Simulation summary

r2SCAN+rVV10 predicts that the (001) face of orthorhombic AgW2 (No. 69) (6.9 Å film) has a surface energy γ of 4.38 J m-2. DFT-PBEsol gives orthorhombic Zn2MgCdO4 (No. 38) a longitudinal sound velocity vl (polycrystalline) of 5.411 km s⁻¹, an isotropic aggregate VS of 2.300 km s⁻¹ and a Debye temperature derived from elastic moduli of 325.3 K. DFT-PBEsol predicts that the (11-20) face of rhombohedral AlInSb2 (No. 160) (6.7 Å film) (remark: doubtful) has a work function of 4.72 eV. Vashishta (force field) predicts that alpha-cristobalite SiO2 (No. 92) has an average volume per atom of 13.5 A^3/atom. In experiments on it, the volume is 14.36 Å³/atom (301 K, diffraction). LAK gives the (010) surface of NaNO2 (Imm2) (8.1 Å film) an ionization potential of 6.61 eV. DFT-HSE06 predicts that the (010) surface of Cu2SnS3 (Cc) (11.4 Å film) has a computed bandgap of 0.97 eV. DFT-PBEsol predicts that a neutral silicon-on-nickel antisite (SiNi) in tetragonal NiCoSi4 (No. 123) (24-atom cell) has a N(E) within ~0.4 eV of EF of 0.246 states/eV per atom. DFT-HSE06 predicts that monoclinic Si3Ge3N8 (No. 6) has a computed maximum bandgap in the neighbourhood of the Fermi energy of 4.735 eV and a computed E_LUMO − E_HOMO of 4.735 eV. DFT-PBE gives trigonal Zn2AsI (No. 156) a hole effective mass (harmonic mean over directions) of 0.151 m₀. DFT-PBEsol predicts that the (001) face of FeSi-type RuSi (No. 198) (4.7 Å film) has a surface energy γ of 2.33 J m-2. PW91 predicts that the (100) surface of Li2BaSi (Pmmn) (4.7 Å film) has a conduction band minimum below the vacuum level of 1.28 eV. DFT (LDA) predicts that a neutral V vacancy (next to 4 C and 2 N) in V4C3N (Pm-3m) (32-atom cell) has a N(E) within ~0.4 eV of EF of 0.499 states/eV per atom. PET-OMat-S (machine-learned potential) predicts that Sc2TaNbN4 (P-6m2) has a formation energy from the elements of -1.69 eV per atom. DFT-PBE predicts that monoclinic WZrN2O2 (No. 7) has an average electron effective mass of 0.94 m₀. SCAN predicts that the (10-10) surface of Pb4S3Se (R-3m) (6.2 Å film) has an ionization potential of 4.83 eV. DFT-PBEsol gives a neutral hydrogen interstitial defect (H_i) in orthorhombic Sn9Si3O16 (No. 21) (28-atom cell, from the pure elements) a ΔEf of 1.14 eV.